{"compound": "orthorhombic Cs2VW5O18", "space_group": "Cmmm", "method": "PBE+U", "net magnetic moment [μB per atom]": 0.0}
{"compound": "trigonal SnGe2SeTe2", "space_group": "P3m1", "system": "(0001) biaxial strain, ε = +0.75%", "method": "PBEsol", "volume [Å³ per atom]": 26}
{"compound": "orthorhombic TaWRu", "space_group": "Amm2", "method": "PBEsol", "formation energy [eV per atom]": 0.0}
{"compound": "orthorhombic Pb2TiHfO6", "space_group": "Pmm2", "system": "(001) biaxial strain, ε = -2%", "method": "optB88-vdW", "remark": "doubtful", "hole mass (harmonic mean over directions) [m_e]": 0.507}
{"compound": "trigonal PbSi5C3Ge3", "space_group": "P3m1", "method": "GFN1-xTB (tight binding)", "density of states within about 0.4 eV of the Fermi level [states/eV per atom]": 0.092}
{"compound": "rhombohedral germanium monotelluride", "system": "+0.5% uniaxial strain parallel to [11-20]", "method": "PET-MAD-S 1.6 (machine-learned potential)", "volume [Å³ per atom]": 28, "experimental value": "unstrained GeTe (Fm-3m): volume = 27.16 Å³/atom (diffraction)"}
{"compound": "monoclinic Hg5Se2Te3", "space_group": "Cm", "method": "MACE-MPA-0+D3(BJ) (machine-learned potential)", "lowest optical phonon at the zone centre (negative if imaginary) [cm⁻¹]": 20.34}
{"compound": "Zn2CrGaO5", "space_group": "P63/mmc", "method": "PBE+U", "formation energy [eV per atom]": -2.1}
{"compound": "WMoS2Te2", "system": "atomically thin sheet", "method": "PBEsol", "remark": "doubtful", "ionization potential [eV]": 4.5}
{"compound": "Au2HgSiTe4", "space_group": "I-42m", "method": "LDA", "volume [Å³ per atom]": 30}
{"compound": "trigonal CuNiSe2", "space_group": "P3m1", "system": "(0001) biaxial strain, ε = -1%", "method": "PBEsol", "volume [Å³ per atom]": 18}
{"compound": "orthorhombic W2SO9", "space_group": "Cmmm", "system": "P = 6 GPa", "method": "revTPSS", "calculated band gap [eV]": 0.0}